formula & space group & case & functional & result & observed \\
\hline
In2Sr3As4 & C2/m & - & hybrid DFT (HSE06) & unit-cell parameter a 14.67 Å; b-axis length 4.372 Å; unit cell dimension c 11.09 Å; theoretical density 4.787 g/cm^3; average nearest-neighbor distance ⟨d_NN⟩ 2.777 Å; conventional-cell β 129.4 degrees & - \\
In6PAs5 & R3 & O at the As position (site 2 of 3), site fraction 1/20 & DFT (r2SCAN) & unit-cell parameter a 7.378 Å; unit cell dimension c 20.99 Å; average distance from the impurity site to the 4 nearest atoms 2.314 Å; ΔV/V (per-atom volumes) -1.801 % & - \\
GeO2 & Pnma & In at the Ge position, site fraction 1/8 & DFT (r2SCAN) & unit-cell parameter a 4.890 Å; b-axis length 3.697 Å; unit cell dimension c 8.259 Å; average distance from the impurity site to the 5 nearest atoms 2.089 Å; ΔV/V (per-atom volumes) 3.308 % & - \\
GeSi2N4 & P21/m & - & DFT (r2SCAN) & unit-cell parameter a 7.727 Å; b-axis length 2.960 Å; unit cell dimension c 7.762 Å & - \\
HgCu2SiS2Se2 & Fmm2 & In at the Si position, site fraction 1/4 & DFT (r2SCAN) & unit-cell parameter a 7.934 Å; b-axis length 7.971 Å; unit cell dimension c 10.81 Å; average distance from the impurity site to the 4 nearest atoms 2.514 Å; ΔV/V (per-atom volumes) 2.536 % & - \\
Sn4HfSe10 & P-3m1 & - & r2SCAN+D3(BJ) & unit-cell parameter a 3.808 Å; unit cell dimension c 31.14 Å & - \\
Nb3S4 & P63/m & Ag at the Nb position, site fraction 1/12 & DFT (r2SCAN) & unit-cell parameter a 9.675 Å; unit cell dimension c 3.439 Å; average distance from the impurity site to the 8 nearest atoms 2.768 Å; ΔV/V (per-atom volumes) 2.401 % & - \\
wurtzite GaAs & P63mc & - & DFT (r2SCAN) & unit-cell parameter a 3.992 Å; unit cell dimension c 6.586 Å & a = 3.989, c = 6.564 Å (powder) \\
SnCa2Te3 & P-3m1 & - & hybrid DFT (HSE06) & unit-cell parameter a 4.513 Å; unit cell dimension c 11.12 Å; theoretical density 4.926 g/cm^3; average nearest-neighbor distance ⟨d_NN⟩ 3.195 Å; shortest interatomic contact 3.189 Å & - \\
AgF2H & R-3m & - & DFT (r2SCAN) & unit-cell parameter a 3.678 Å; unit cell dimension c 14.23 Å; theoretical density 4.390 g/cm^3; average nearest-neighbor distance ⟨d_NN⟩ 1.467 Å; shortest interatomic contact 1.138 Å & - \\
Bi2ScLaO6 & R3 & - & DFT (r2SCAN) & unit-cell parameter a 6.046 Å; unit cell dimension c 14.79 Å & - \\
Cs2PoBr6 & Fm-3m & Al at the Po position, site fraction 1/4 & DFT (r2SCAN) & unit-cell parameter a 11.06 Å; average distance from the impurity site to the 6 nearest atoms 2.503 Å; ΔV/V (per-atom volumes) -2.468 % & - \\
Rh2MnS4 & I41/amd & - & DFT (r2SCAN) & unit-cell parameter a 7.078 Å; unit cell dimension c 10.01 Å & - \\
Ni3CoFe & P3m1 & - & DFT (PBEsol) & unit-cell parameter a 2.458 Å; unit cell dimension c 20.12 Å & - \\
Hf2Sc7 & P-31m & - & DFT (r2SCAN) & unit-cell parameter a 5.600 Å; unit cell dimension c 8.014 Å & - \\
ScCuGa2 & P4/mmm & W substituting for Sc, 1 in 8 & DFT (r2SCAN) & unit-cell parameter a 3.977 Å; unit cell dimension c 3.930 Å; average distance from the impurity site to the 12 nearest atoms 2.754 Å; ΔV/V (per-atom volumes) -2.124 % & - \\